First-principles data

Q: What does r2SCAN-L give for NbV2Al3 (C2/m)?
A: The volume per atom is 14.9 Å³ per atom.

Q: What does r2SCAN+D3(BJ) give for Bi4Se2S (R-3m) (pressure: 1.5 GPa)?
A: The volume per atom is 28.8 Å³ per atom.

Q: What does PET-MAD-S 1.6 (machine-learned potential) give for Zr3Ti3Ge2As (P-62m) (+2% (0001) biaxial strain)?
A: The volume per atom is 18.5 Å³ per atom.

Task: estimate the r2SCAN+rVV10 result for ScAuO2 (P63/mmc).
Answer: volume per atom 13.6 Å³ per atom

Task: estimate the r²SCAN result for ReB2-type RuB2 (P63/mmc) (-1% uniaxial strain along [0001]).
Answer: volume per atom 8.8 Å³ per atom
Measurements on unstrained RuB2 (Pmmn) find a volume of 8.97 Å³/atom (diffraction).

Q: What does PET-MAD-S 1.6 (machine-learned potential) give for AgZn2AlSeS3 (Cm)?
A: The volume per atom is 21.2 Å³ per atom.

Q: What does GGA-PBEsol give for ordered Mg0.4Cd0.6S0.6Te0.4 (R3m) (under uniaxial strain of +0.8% in the [11-20] direction)?
A: The volume per atom is 27.7 Å³ per atom.

Q: What does LAK give for Tl2SBr3Cl3 (Fmm2)?
A: The volume per atom is 29.1 Å³ per atom.

Task: estimate the r²SCAN result for Ni2ZrTiO6 (R3).
Answer: volume per atom 10.6 Å³ per atom

Task: estimate the GGA-PBEsol result for 4H-silver (P63/mmc) (-1% (0001) biaxial strain).
Answer: volume per atom 16.5 Å³ per atom
Experiment gives unstrained Ag (P63/mmc) a volume of 18.04 Å³/atom (diffraction).

Task: estimate the HSE result for SrTaIr (P4/nmm).
Answer: volume per atom 25.9 Å³ per atom

Q: What does MACE-MPA-0 (machine-learned potential) give for ordered Hf0.5Zr0.5V5 (C2/m)?
A: The volume per atom is 15.0 Å³ per atom.

Task: estimate the HISS result for ordered Sc2Se1.5S0.5Te (C2).
Answer: volume per atom 26.5 Å³ per atom

Task: estimate the PET-OMat-S (machine-learned potential) result for Nb6RhGa (Pm-3).
Answer: volume per atom 17.4 Å³ per atom

Q: What does HSE give for Ga (Cmcm)?
A: The volume per atom is 18.6 Å³ per atom.
As measured, it has a volume of 18.68 Å³/atom (257 K, diffraction).

Q: What does r2SCAN+D3(BJ) give for Ca2Sb2O7 (C2/m)?
A: The volume per atom is 16.0 Å³ per atom.
As measured, Ca2Sb2O7 (Fd-3m) has a volume of 12.27 Å³/atom (diffraction).

Q: What does SevenNet-0 (machine-learned potential) give for In3Al2GaSb6 (P31m) (-0.75% (0001) biaxial strain)?
A: The volume per atom is 33.0 Å³ per atom.

Q: What does r2SCANh+SOC give for Hg2ZnSeTe2 (Imm2) (pressure: 3 GPa)?
A: The volume per atom is 28.9 Å³ per atom.

Q: What does GGA-PBEsol give for Y2AgSi (Fm-3m)?
A: The volume per atom is 21.8 Å³ per atom.

Q: What does GGA-PBEsol give for Hg2Mg4SeTe5 (P3m1)?
A: The volume per atom is 32.7 Å³ per atom.

Q: What does r2SCAN+SOC give for CaCdO2 (P4/mmm)?
A: The volume per atom is 13.5 Å³ per atom.

Q: What does HSEsol give for CuNO3 (copper(I) nitrate) (R-3c)?
A: The volume per atom is 10.1 Å³ per atom.

Q: What does r2SCAN+D3(BJ)-ATM+SOC give for AcScF6 (R-3m) (at 8 GPa)?
A: The volume per atom is 12.7 Å³ per atom.

Q: What does MS1 give for B2 VRu (+1% (110) biaxial strain)?
A: The volume per atom is 13.5 Å³ per atom.
In the lab, unstrained VRu (Pm-3m) shows a volume of 13.50 Å³/atom (diffraction).